Calculated properties

Ge2Si in I4/mmm by GFN1-xTB (tight binding) -> volume 21 Å³ per atom
indium nitride (InN) in P-6m2 by PBE -> volume 14 Å³ per atom; vs measured: InN (P63mc): volume 15.39 Å³/atom (diffraction)